Simulation summary

Compound & Space group & Case & Method & Remark & Result & measured \\
\hline
monoclinic NaCr$_{2}$S$_{4}$ & P2/m & - & r²SCAN & - & modulus of elasticity in shear 25 GPa; Young's modulus 63 GPa & - \\
monoclinic BaI$_{2}$·2H$_{2}$O & C2/c & - & r²SCAN & - & enthalpy of formation -1.4 eV per atom & formation enthalpy = -1218 kJ/mol for BaI2(H2O)2 (monoclinic, 298 K) \\
triclinic PbCuF$_{6}$ & P$\bar{1}$ & - & r2SCAN+U & - & enthalpy of formation -2.0 eV per atom & - \\
triclinic Pd$_{2}$Ag$_{5}$Au$_{2}$ & P$\bar{1}$ & - & r²SCAN & - & enthalpy of formation -0.1 eV per atom & - \\
monoclinic Y$_{2}$P$_{4}$O$_{13}$ & C2/c & - & r²SCAN & - & magnetic moment per atom 0.0 μB per atom & - \\
TeO3 & R-3c & - & diffusion Monte Carlo on cohesion (with LDA's fixed nodes) & - & DMC cohesive energy 3.24 eV per atom & - \\
SnP2S6 & R3 & light: sun, lifetime: 1, gap: HSE06, bands: semilocal, shift: -0.39 & AMSET (on r2SCAN's bands) & with an input set by hand & electron drift mobility in the PV cell 46.5 cm2/V·s; μ$_{h}$ in the photovoltaic cell 14.8 cm2/V·s & - \\
orthorhombic La$_{2}$Os & Pnma & - & r²SCAN & - & magnetic moment per atom 0.0 μB per atom & - \\
CaSiTeO6 & P312 & - & HSE06 & - & calculated smallest direct band-gap energy E$_{g}$,dir 5.74 eV & - \\
triclinic LiBi$_{2}$Cl$_{7}$ & P$\bar{1}$ & - & r2SCAN+rVV10 & - & mean atomic volume 28 A^3/atom & - \\
cubic strontium chromite & - & face: (0 0 1) & the study of a magnetic slab (r2SCAN) & - & m$_{surf}$ − m$_{bulk}$ for the most magnetic element -0.31 Bohr magnetons & - \\
tetragonal FePt$_{6}$Zn & P4/mmm & - & r²SCAN & - & enthalpy of formation -0.3 eV per atom & - \\
cubic MgFeCr$_{4}$O$_{8}$ & F$\bar{4}$3m & - & r2SCAN+U & - & modulus of elasticity in shear 72 GPa; Young's modulus 192 GPa & - \\
B19 MoRh & - & - & r²SCAN & - & modulus of elasticity in shear 140 GPa; Young's modulus 360 GPa & - \\
monoclinic tantalum diantimonide & C2/m & - & r²SCAN & - & enthalpy of formation -0.2 eV per atom & - \\
Zn$_2$Pt$_3$Tb(10$\bar{1}$1) surface & P6$_3$/mmc & - & r²SCAN & - & surface energy σ 1.5 J/m² & - \\
monoclinic MgZn$_{2}$Se$_{3}$ & Cc & - & HSE06 & - & calculated bandgap 2.7 eV & - \\
tetragonal GdCr$_{2}$Ge$_{2}$C & P4/mmm & - & r²SCAN & - & mean atomic volume 15 A^3/atom & - \\
orthorhombic TiNbB$_{3}$ & Cmcm & - & r2SCAN+DMFT at 600 K with a fixed double counting, paramagnetic & - & DMFT gap in the paramagnetic phase 0.0 eV; DMFT quasiparticle mass enhancement m*/m$_{b}$ 1.09; linear specific-heat coefficient γ (DMFT, per f.u.) 1.7 mJ/(mol K²); largest single-axis instantaneous local moment from dynamical mean-field theory 1.68 Bohr magnetons; maximum persistent local magnetic moment along one axis in the paramagnetic state (DMFT) 0.05 Bohr magnetons & - \\
orthorhombic Cd$_{2}$ZnSe$_{2}$S & Cmc2$_{1}$ & - & HSE06 & - & calculated smallest direct band-gap energy E$_{g}$,dir 2.02 eV; calculated band gap including spin-orbit coupling 1.94 eV & - \\
monoclinic Cu$_{2}$HgGeSe$_{2}$S$_{2}$ & C2 & - & r²SCAN & - & enthalpy of formation -0.3 eV per atom & - \\
calcite-type aluminium orthoborate & - & - & r²SCAN & - & bulk modulus K 227 GPa & bulk modulus = 207.2 GPa (synchrotron powder XRD in a diamond anvil cell at room temperature) \\
(1$\bar{1}$0)-oriented triclinic TiV$_{5}$ surface & P$\bar{1}$ & - & GGA-PBEsol & - & surface energy σ 2.8 J/m² & - \\
Ruddlesden-Popper dibarium stannate & - & - & AFQMC on cohesion (with the RPA's size correction) & - & atomisation energy per atom calculated with AFQMC 5.233 eV per atom; ratio of the correlation contribution to the total cohesive energy 40 % & - \\
orthorhombic Ti$_{6}$InSb & Amm2 & - & r²SCAN & - & largest atom-resolved magnetic moment 0.94 Bohr magnetons; magnetization 0.00 T; magnitude of the spin polarization at the Fermi level 0.00 %; energy change from FM to the most stable non-FM ordering -35 meV per magnetic atom & - \\
tetragonal Rb$_{2}$AlH$_{5}$ & P4/mmm & - & r2SCAN, under hydrostatic pressure & - & B (hydrostatic compression) 20 GPa & - \\
RhPt3 & I4/mmm & (111) surface & r²SCAN & - & surface energy σ 2.0 J/m² & - \\
(0001)-oriented trigonal Nb$_{5}$S$_{8}$ surface & P312 & - & r2SCAN+rVV10 & - & work function Φ 6.2 eV & - \\
GdScO3 & Pnma & - & r²SCAN & - & mean atomic volume 12 A^3/atom & volume = 12.47 Å³/atom (diffraction) \\
AcTaO4 & I41/a & - & r²SCAN & - & calculated bandgap 5.6 eV & - \\
Cr3PdN & P-4m2 & - & the RPA on formation and cohesion (on r2SCAN's orbitals) & - & cohesive energy in the random-phase approximation 4.15 eV per atom; formation energy in the random phase approximation -0.306 eV per atom & - \\
(001)-oriented orthorhombic Sc$_{6}$SbSe$_{4}$ surface & Cmcm & - & r²SCAN & - & work function Φ 2.5 eV & - \\